| Formula | Space group | Case | experiment | Functional | Remark | Result |
|---|---|---|---|---|---|---|
| titanium (Ti) | P6/mmm | +0.5% uniaxial strain along [11-20] | - | DFT-PBE | without LO-TO splitting | maximum zone-center phonon frequency (no LO-TO splitting) 218 1/cm |
| titanium vanadium oxide TiVO4 | P-421m | +0.5% biaxial strain in the (001) plane | - | DFT-PBE | - | magnetization M 0.17 μB per atom |
| rock-salt SrO | Fm-3m | - | shear modulus = 58.1 GPa (298 K), Young's modulus = 142.3 GPa (300 K, Hill average of single-crystal elastic constants), C11 = 173 GPa (NaCl type, single crystal, 298 K), C12 = 42 GPa (single crystal, 200 K), C44 = 59 GPa (rock salt, single crystal) | DFT-PBE | - | Voigt–Reuss–Hill shear modulus 63.35 GPa; Young's modulus E in the Hill approximation 155.1 GPa; C11 185.2 GPa; C12 48.12 GPa; C44 60.10 GPa |
| Mg4SSeTe2 | Aem2 | - | - | PET-OMAD-S (machine-learned potential) | - | cell volume per atom 28.4 Å3/atom |
| CdB2I8 | P-3m1 | - | - | PBE+D3(BJ) | - | D_calc 4.294 g cm⁻³; average nearest-neighbor distance 2.315 Å; cell length a 7.602 Å; c-axis lattice parameter 8.879 Å; ⟨dNN⟩ (Cd site, 6-fold coordination) 3.053 Å |
| yttrium scandium indium nitride YScInN3 | P-3m1 | P-3m1 order with 0% unlike pairs | - | optB88-vdW | doubtful: it includes the strain energy of another functional's geometry | relative energy E_rel (reference: P3m1 ordering) -6.853 meV atom⁻¹ |
| gold copper oxide AuCu3O8 | Amm2 | at 8 GPa | - | LDA (VWN) | - | electronic DOS in a window of about ±0.4 eV centered on the Fermi energy 0.587 states/eV per atom |
| Ge2Au2Te5 | P-3m1 | - | - | rVV10 | doubtful | electronic DOS in a window of about ±0.2 eV centered on the Fermi energy 0.433 states/eV per atom |
| gallium aluminum arsenide Ga5AlAs6 | Cm | +0.75% biaxial strain in the (001) plane | - | MACE-MPA-0+D3(BJ) (machine-learned potential) | - | cell volume per atom 23.1 Å3/atom |
| Pb3GeSn2 | P3m1 | at 2 GPa | - | DFT-r2SCAN | - | electronic DOS in a window of about ±0.2 eV centered on the Fermi energy 0.161 states/eV per atom |
| BaFe2PbO6 | P4/mmm | - | - | DFT-PBEsol | doubtful | electronic DOS in a window of about ±0.2 eV centered on the Fermi energy 0.245 states/eV per atom; degree of spin polarisation around EF -11.26 % |
| rock-salt potassium chloride | Fm-3m | - | highest zone-centre phonon = 145.4 cm⁻¹ | DFT-PBE | without LO-TO splitting | maximum zone-center phonon frequency (no LO-TO splitting) 126 1/cm |
| ordered WSe0.75Te1.25 | P3m1 | - | - | rev-vdW-DF2 | - | cell length a 3.446 Å; c-axis lattice parameter 27.43 Å; D_calc 9.479 g cm⁻³; average nearest-neighbor distance 2.647 Å |
| cadmium zinc telluride CdZn2Te3 | Cm | Cm order with 44% unlike pairs | - | DFT-PBEsol | - | harmonic mean of the directional hole effective masses 0.175 mₑ |
| HfSnO4 | Cmmm | - | - | DFT-PBEsol | - | cell volume per atom 12.4 Å3/atom |
| anatase hafnium dioxide | - | - | HfO2 (P21/c): highest zone-centre phonon = 773 cm⁻¹ (Raman scattering) | DFT-PBEsol | without LO-TO splitting | maximum zone-center phonon frequency (no LO-TO splitting) 660 1/cm |